crystal; space group; method; result; measured
HfZn5; Cmmm; r²SCAN; "density of states at the Fermi energy including spin-orbit interaction 0.32 per eV per atom; cohesive energy E_c including the spin-orbit interaction 2.37 eV/atom"; -
LaMgPt4Al2; R-3m; r²SCAN; ρλ along the worst axis 22.9 ×10⁻¹⁶ Ω m²; -
Y6PtI10; P-1; r²SCAN+rVV10 shifted to the HSE06 gap; "refractive index in the long-wavelength limit 2.65; clamped-ion dielectric permittivity ε(∞) 7.04; n at 589 nm 2.21; Δn(λ → ∞) 0.131; birefringence value (Δn) at λ = 589 nm 0.209; photon energy at which the direct absorption coefficient reaches 1 μm⁻¹ 1.23 eV"; -
Ca2Ir3ZnSi4; P-4m2; r²SCAN; theoretical band gap in the presence of spin-orbit coupling 0.00 eV; -
FePd4Au3; P4/mmm; r²SCAN; "spontaneous magnetization 0.37 T; degree of spin polarisation at the Fermi energy -28 %"; -
zircon-type tantalum borate; -; r²SCAN; volume 8.8 Å³/atom; volume = 8.82 Å³/atom (diffraction)
NbVO4; P2/c; HSE06; theoretical min. direct gap 2.90 eV; -
Zr2IrSi2; C2/m; r²SCAN; "unscreened intraband plasma energy 2.84 eV; lowest of the three principal unscreened plasma energies 2.40 eV; first (lowest) plasmon energy 19.13 eV; solar absorptance of an opaque sample 49 %; luminous transmittance of a 10 nm thick film 23 %; hyperbolic bandwidth 0.00 eV"; -